DFT results

Compound, Symmetry, experiment, Functional, Volume [Å³/atom]
linnaeite (tricobalt tetrasulfide), -, volume 14.84 Å³/atom (diffraction), r2SCAN, 15.1
ZnNiLa, P-62m, -, r2SCAN, 19.7
NbLi4S2Cl3, P-6m2, -, r²SCAN+rVV10, 15.8
Zn2FeO3, Cmc21, -, HSE06, 12.2
MoTa3B2, Fmm2, -, PBE, 13.3
Cu4CoTh, Cmmm, -, r2SCAN, 14.9
InMgLi2, Fm-3m, -, r2SCAN, 18.6
Tl4BaSnTe4, R-3m, -, r²SCAN+rVV10, 36.6
NiMnGe, F-43m, -, r2SCAN, 14.5
CoBiF6, P42/mcm, -, r²SCAN+U, 12.7
Pt2ScGe, Pnma, -, r2SCAN, 16.8
Cr4NbTi, F-43m, -, r2SCAN, 13.5